1. L12 PtNi$_{3}$, biaxial ε$_{∥}$ = +2%, (110) plane: DFT-HSE06 calculated E$_{g}$ 0.00 eV
2. Ta$_{2}$HfW$_{3}$ (Cmmm): r²SCAN+D3(BJ)-ATM calculated E$_{g}$ 0.00 eV
3. MgHfF$_{6}$ (Fm$\bar{3}$m): DFT-HSE06 calculated E$_{g}$ 9.73 eV
4. MgZn$_{3}$O$_{4}$ (I$\bar{4}$2m), +1% strain along [100], no Poisson relaxation: GW (G₀W₀@HSE06) calculated E$_{g}$ 3.76 eV; vs expt.: Mg0.25Zn0.75O (alloy, wurtzite, P63mc): band gap = 3.8 eV (film, 300 K, optical absorption)
5. YLaSi$_{2}$ (Amm2): WC calculated E$_{g}$ 0.00 eV
6. W$_{4}$Mo (P$\bar{1}$): DFT-HSE06 calculated E$_{g}$ 0.00 eV
7. CaZnOTe (P63mc), on the lattice of SrZnOTe: GW (G₀W₀@r²SCAN) calculated E$_{g}$ 2.81 eV
8. tin(IV) oxide (SnO$_{2}$) (I$\bar{4}$2d): DFT-HSE06 calculated E$_{g}$ 4.12 eV; vs expt.: SnO2 (phase not stated): band gap = 3.6 eV (bulk, approximate)
9. digallium trisulfide (Ga$_{2}$S$_{3}$) (Imm2), biaxial ε$_{∥}$ = +0.5%, (001) plane: evGW0@r²SCAN calculated E$_{g}$ 3.22 eV; vs expt.: unstrained Ga2S3 (Cc): band gap = 3.2 eV
10. Fe$_{2}$Co$_{3}$Ni (C2/m): DFT-PBEsol calculated E$_{g}$ 0.00 eV
11. CsRb2Au3As2 (R-3m): GW (G₀W₀@r²SCAN) calculated E$_{g}$ 1.86 eV
12. CdHg$_{2}$Zn$_{2}$Se$_{5}$ (R3m): DFT-r2SCAN calculated E$_{g}$ 0.19 eV
13. Cr$_{2}$MoVN$_{4}$ (P3m1), biaxial ε$_{∥}$ = +2.4%, (0001) plane: r²SCAN+rVV10 calculated E$_{g}$ 0.00 eV
14. magnesium molybdate (MgMoO$_{4}$) (P2$_{1}$/c): DFT (LDA) calculated E$_{g}$ 4.29 eV; vs expt.: MgMoO4 (C2/m): band gap = 4.97 eV (single crystal, optical absorption edge)
15. Ge$_{2}$Bi$_{2}$Te$_{3}$Se$_{3}$ (Cm): HSE06+D3(BJ) calculated E$_{g}$ 0.80 eV
16. CsRbV2N4 (F-43m): N12-SX calculated E$_{g}$ 1.33 eV
17. Zr4PtZn (Cmmm): WC calculated E$_{g}$ 0.00 eV
18. MgGeO3 (P21/m), +2.4% biaxial strain in the (001) plane: r²SCAN+D3(BJ) calculated E$_{g}$ 3.70 eV; vs expt.: unstrained MgGeO3 (Pbca): optical gap = 5.68 eV (polycrystal, 295 K, diffuse reflectance)
19. bismuth orthotantalate (BiTaO$_{4}$) (C2/c): DFT-HSE06 calculated E$_{g}$ 4.25 eV; vs expt.: BiTaO4 (phase not stated): band gap = 2.6 eV
20. LuCuGe (P6$_{3}$/mmc), cell parameters taken from LuCuSi: vdW-DF-cx calculated E$_{g}$ 0.00 eV
21. AlScIn2N4 (P2/m): WC calculated E$_{g}$ 0.85 eV
22. Ca$_{4}$TeSI$_{2}$ (P2/m): optB88-vdW calculated E$_{g}$ 0.00 eV
23. BaCaMo$_{4}$O$_{8}$ (Amm2), +1.2% strain applied along the [001] axis: DFT-HSE06 calculated E$_{g}$ 0.00 eV
24. gallium monosulfide (GaS) (R$\bar{3}$m), [11$\bar{2}$0]–[0001] shear strain: +0.75%: rVV10 calculated E$_{g}$ 1.02 eV; vs expt.: GaS (3-layer polytype, R-3m): band gap = 2.55 eV (film, room-temperature photoluminescence)
25. Zr$_{2}$N (P$\bar{3}$m1): BEEF-vdW calculated E$_{g}$ 0.00 eV
26. Zn$_{2}$LaSi$_{2}$ (P4/mmm), cell parameters taken from Mg$_{2}$LaSi$_{2}$: DFT (LDA) calculated E$_{g}$ 0.00 eV
27. K$_{2}$Ga$_{2}$GeO$_{6}$ (C2/m), P = 9 GPa: DFT-r2SCAN calculated E$_{g}$ 4.62 eV
28. Al$_{4}$BAs$_{3}$Bi$_{2}$ (R3m), cell parameters taken from Al$_{4}$BAs$_{3}$Sb$_{2}$: N12 calculated E$_{g}$ 0.00 eV
29. BaO$_{4}$Br$_{2}$ (Ccce): HSE06+D3 calculated E$_{g}$ 3.42 eV
30. VNO (P21/c), on the lattice of NbNO: mBJ calculated E$_{g}$ 0.74 eV
31. NaH2N (C2): DFT-HSE06 calculated E$_{g}$ 3.36 eV
32. YNbO4 (I41/amd), +3% shear strain between [100] and [001]: DFT-HSE06 calculated E$_{g}$ 5.65 eV; vs expt.: unstrained YNbO4 (C2/c): band gap = 4.1 eV (powder, absorption edge and luminescence excitation)